compound, space group, case, experimental value, functional, remark, result
cubic Mo, #229, -, "C44 106.8 GPa (single crystal, 300 K, adiabatic), melting point 2610 °C (cubic), Poisson's ratio 0.307, longitudinal speed of sound 6250 m/s (298 K), transverse speed of sound 3510 m/s, Debye temperature 375 K (calorimetric, fit at T near theta/2)", GGA-PBEsol, -, elastic constant C44 106.0 GPa; melting point 2830 K; Poisson's ratio (Hill average) 0.306; longitudinal speed of sound in a polycrystal 6.561 km/s; transverse speed of sound in a polycrystal 3.469 km/s; elastic Debye temperature 464.4 K
trigonal ordered In0.5Ga0.5Sb, #156, -, -, PET-OMat-S (machine-learned potential), -, formation energy -0.10 eV/atom
PbGa, Pm-3m, -, -, optB86b-vdW, doubtful, energy relative to the I-4m2 structure -100.0 meV/atom
orthorhombic Ge1 N2 Zn1, #33, same cell size and shape as ZnSiN2, "unstrained Ge1 N2 Zn1 (Pna21): band gap 3.2 eV (powder, diffuse reflectance at room temperature)", r2SCAN+SOC, -, calculated smallest direct gap 2.875 eV
hexagonal H2CdO2, -, "ε = -1.5% along [0001], all other strain components zero", "H2CdO2 (P-3m1): band gap 4.45 eV (nanostructure, 40 nm, optical absorption)", PBE+D3(BJ), -, calculated band gap 1.64 eV
VSnS4, C2/m, +0.8% uniaxial strain along [001], -, DFT-LDA, -, volume 18.6 Å³/atom
orthorhombic Ga1 In2 S3, #71, (001) plane strained biaxially by -0.75%, -, GGA-PBEsol, -, density of states within about 0.2 eV of the Fermi level 0.329 states/eV per atom
TiMoRe2, Fm-3m, -, -, GGA-PBEsol, -, volume 14.8 Å³/atom
hexagonal Na1 Nb1 Se2, #194, (0001) plane strained biaxially by -1.2%, -, GGA-PBEsol, -, strain normal to the (0001) plane 0.831 %
hexagonal Al1 C2 Cd1 Zr4, #187, (0001) plane strained biaxially by -0.75%, -, GGA-PBE, -, volume 17.7 Å³/atom
Ta, Im-3m, +4.5% biaxial strain in the (110) plane, unstrained Ta (Im-3m): volume 18.01 Å³/atom (diffraction), PET-OMat-S (machine-learned potential), -, volume 18.9 Å³/atom
cubic Si2 Sn1, #225, -, -, GGA-PBEsol, -, density of states within about 0.2 eV of the Fermi level 0.596 states/eV per atom; mean Fermi velocity 10.89 10⁵ m/s; energy relative to the Cm structure 555.5 meV/atom
OsTeSe, Pmn21, on the lattice of FeTeSe, -, GGA-PBEsol, -, elastic Debye temperature 354.4 K
tetragonal Ag3 Li1, #139, -, -, SevenNet-0 (machine-learned potential), -, volume 17.3 Å³/atom
Ta4SnSe10, R3m, -, -, PBE+D3(BJ), -, volume 21.9 Å³/atom
orthorhombic C1 Ca1 Co2 O1, #69, pressure: 8 GPa, -, GGA-PBE, -, longest distance from Ca to its first shell of neighbours 2.951 Å; change in volume -10.97 %
trigonal Mo1 S2 Ta1 Te2, #156, -, -, PBE+D3(BJ), -, lattice constant a 3.390 Å; lattice constant c 12.72 Å; density 7.817 g/cm³; mean distance to the nearest neighbour 2.545 Å; shortest distance from Mo to its first shell of neighbours 2.429 Å; longest distance from Mo to its first shell of neighbours 2.720 Å
TaRu3, Pm-3m, -, -, r2SCAN meta-GGA, -, density of states within about 0.2 eV of the Fermi level 1.057 states/eV per atom; mean Fermi velocity 5.067 10⁵ m/s; shear modulus (Hill average) 136.6 GPa; Young's modulus (Hill average) 355.9 GPa; elastic constant C11 418.3 GPa; elastic constant C12 241.9 GPa
tetragonal Cd1 Se2 Sn1, #123, "ε = +2.4% along [001], all other strain components zero", -, r2SCAN meta-GGA, -, "energy relative to the unstrained cell 4.717 meV/atom; uniaxial stress, positive in tension 2.561 GPa"
rhombohedral Cd1 Cl2, #166, (0001) plane strained biaxially by +3%, "unstrained Cd1 Cl2 (Cd1 Cl2 type, R-3m): a = 3.854 Å; unstrained Cd1 Cl2 (hexagonal, R-3m): density 4.047 g/cm³ (298 K)", PBE+D3(BJ), -, lattice constant a 3.973 Å; lattice constant c 16.93 Å; density 3.946 g/cm³; mean distance to the nearest neighbour 2.679 Å; shortest distance from Cl to its first shell of neighbours 2.679 Å; longest distance from Cl to its first shell of neighbours 2.679 Å
LaNbSe4, I41/a, -, -, GGA-PBE, -, lattice constant a 6.746 Å; lattice constant c 15.25 Å; density 5.240 g/cm³; mean distance to the nearest neighbour 2.540 Å; shortest distance from Nb to its first shell of neighbours 2.426 Å; longest distance from Nb to its first shell of neighbours 2.426 Å
orthorhombic Cu5 Ni1 Sn2, #25, -, -, GGA-PBE, -, lattice constant a 4.338 Å; lattice constant b 5.412 Å; lattice constant c 4.862 Å; density 8.930 g/cm³; mean distance to the nearest neighbour 2.628 Å
ZrMn6Al3As3, P-6m2, +4.5% biaxial strain in the (0001) plane, -, SCAN, -, density of states within about 0.4 eV of the Fermi level 0.451 states/eV per atom; spin polarisation near the Fermi level -16.47 %; largest spin moment on one atom 2.552 μB
rhombohedral Fe1 Ni2 Pt1, #166, -, -, SevenNet-0 (machine-learned potential), -, formation energy 0.05 eV/atom
monoclinic Ge1 N4 Si2, #11, -, -, GFN1-xTB (tight binding), -, electron effective mass 0.98 m_e
rhombohedral Co1 Ru3, #166, -, -, GGA-PBE, doubtful, density of states within about 0.2 eV of the Fermi level 1.382 states/eV per atom; mean Fermi velocity 4.135 10⁵ m/s
BiFeTa2O8, Cm, -, -, GGA-PBEsol, -, formation energy -2.22 eV/atom
B2 PdAl, Pm-3m, -, -, rSCAN, without LO-TO splitting, highest zone-center phonon 229 cm-1
tetragonal Mg2 O1 S1, #123, "ε_biax = +1% in the (001) plane, all other strains zero", -, GGA-PBEsol, -, mean distance to the nearest neighbour 2.378 Å; shortest distance from S to its first shell of neighbours 2.378 Å; longest distance from S to its first shell of neighbours 2.429 Å
monoclinic Al1 Ga1 N1 P1, #8, (001) plane strained biaxially by +1.6%, -, r2SCAN meta-GGA, -, "energy relative to the unstrained cell 5.146 meV/atom; mean in-plane stress, positive in tension 3.430 GPa"
hexagonal Hf1 Mo1 N2, #187, "ε_biax = +2% in the (0001) plane, all other strains zero", -, PET-MAD-S 1.6 (machine-learned potential), without LO-TO splitting, highest zone-center phonon 616 cm-1
monoclinic Mn1 Nb6 O21 Ti2, #8, -, -, r2SCAN meta-GGA, -, magnetic moment 0.10 μB/atom